Computed values

formula; space group; method; remark; result; expt.
TlU3O9; Cmmm; r2SCAN+U; -; "shortest U–O bond length 2.03 angstrom; shortest Tl–O bond length 3.53 angstrom"; -
intermetallic LaPd3Pt2; No. 191; r2SCAN meta-GGA; -; compression modulus 158 GPa; -
Ba4Mn2PtO10; Cmce; r2SCAN+U; -; "shortest Mn–O bond length 1.80 angstrom; shortest Pt–O bond length 2.01 angstrom; shortest Ba–O bond length 2.64 angstrom"; -
Fe3Pd4Cu; I4/mmm; r2SCAN meta-GGA; -; "imaginary part of the interband dielectric function at 3 eV 14; imaginary part of the interband dielectric function at 5 eV 5.7"; -
lanthanum yttrium zirconium arsenide (La2YZrAs4); No. 10; r2SCAN+rVV10; -; "color coordinate L* 69; CIE 1976 a* coordinate -1; CIELAB b* (+ yellow, − blue) 2; chroma (C*_ab) 3"; -
intermetallic BaZn2In2; No. 139; r2SCAN meta-GGA; -; "shortest Zn–In bond length 2.75 angstrom; shortest Ba–In bond length 3.66 angstrom"; -
SiC6N4H8F6; Cmmm; r2SCAN+rVV10; -; cell volume per atom 9 Å³/atom; volume 9.47 Å³/atom (293 K, diffraction)
C14H18Br4GeN2; No. 12; r2SCAN+rVV10; -; "magnitude of e²qQ/h at the Ge site 10.6 MHz; Ge NQR frequency ν_NQR (highest line) 1.75 MHz; principal component of the electric field gradient at the bromine site 45.9 ×10²¹ V/m²; electric field gradient asymmetry η at the bromine nucleus 0.10; magnitude of e²qQ/h at the Br site 343 MHz; Br NQR frequency ν_NQR (highest line) 172 MHz"; -
NaErS2; R-3m; r2SCAN shifted to the HSE06 gap; -; "long-wavelength limit of the optical refractive index n_∞ 2.20; electronic dielectric constant 4.83; n at 589 nm 2.29; double refraction at long wavelengths 0.109; Δn(589 nm) 0.134; ν_d 17"; -
RbMg4Mn6O15; Im-3m; HSE06 hybrid DFT; -; calculated E_gap 0.0 eV; -
intermetallic La3Rh2CuIn3; No. 189; r2SCAN meta-GGA; -; "average La Bader charge 1.38 e; average Rh Bader charge -1.35 e; average Cu Bader charge -0.69 e; average In Bader charge -0.25 e"; -
Sc2RhPd5; Pbam; r2SCAN meta-GGA; -; "plasma frequency ω_p 3.85 eV; r.m.s. Fermi speed 3.36 ×10⁵ m/s; figure of merit ρ_0λ 12.3 ×10⁻¹⁶ Ω m²; lowest Drude plasma frequency 3.51 eV; maximum plasma energy ħω_p 4.31 eV; figure of merit ρλ along the optimal transport axis 9.74 ×10⁻¹⁶ Ω m²"; -
Mg2Ru7O18; P-1; r2SCAN meta-GGA; -; "single-crystal elastic constant C44 94.9 GPa; single-crystal elastic constant C55 65.2 GPa; single-crystal elastic constant C66 52.8 GPa; single-crystal elastic constant C14 14.9 GPa; single-crystal elastic constant C15 -4.6 GPa; single-crystal elastic constant C16 -16.0 GPa"; -
indium chromium telluride (InCr3Te3); No. 176; r2SCAN meta-GGA; -; magnetic moment per atom 0.0 μB per atom; -
Y3PS2; Immm; r2SCAN meta-GGA; -; calculated E_gap 0.0 eV; -
intermetallic Y3PdAu2; No. 123; r2SCAN meta-GGA; -; "color coordinate L* 69; CIE 1976 a* coordinate 12; CIELAB b* (+ yellow, − blue) 21; chroma (C*_ab) 24"; -
C2H6ClCuSe; No. 14; r2SCAN+rVV10; -; E_form -0.2 eV atom⁻¹; -
intermetallic CaCu5In2; No. 71; r2SCAN meta-GGA; -; "smallest copper–copper separation d_min 2.41 angstrom; shortest Cu–In bond length 2.63 angstrom; shortest Ca–Cu bond length 3.08 angstrom"; -
thorium copper germanide (ThCu2Ge2); No. 139; r2SCAN meta-GGA; -; ρλ figure of merit along the worst transport axis 23.1 ×10⁻¹⁶ Ω m²; -
Mn4FeGe; Cmmm; r2SCAN meta-GGA; -; cell volume per atom 13 Å³/atom; -
SrRh2GaGe; P4/nmm; r2SCAN meta-GGA; -; "imaginary part of the interband dielectric function at 3 eV 10; imaginary part of the interband dielectric function at 5 eV 4.5"; -
yttrium manganese phosphide (YMn4P2); No. 136; r2SCAN meta-GGA; metallic, and in good metals electrons carry most of the heat; "B/G 1.12; speed of sound (longitudinal) 5.64 km/s; speed of sound (transverse waves) 3.60 km/s; average sound velocity 3.96 km/s; Debye temperature T_D 483 K; amorphous limit of the lattice thermal conductivity 1.2 W/m·K"; -
barium palladium gallium germanide (Ba2Pd4GaGe3); No. 115; r2SCAN meta-GGA; -; "absorption cross section per unit volume of a small sphere in water from 400 to 700 nm 33 μm²/μm³; absorption cross section per unit volume of a small sphere in water from 700 to 1350 nm 4.9 μm²/μm³"; -
intermetallic CoIn6Sn2; No. 189; r2SCAN meta-GGA; -; "average Co Bader charge -0.56 e; average In Bader charge 0.20 e; average Sn Bader charge -0.31 e"; -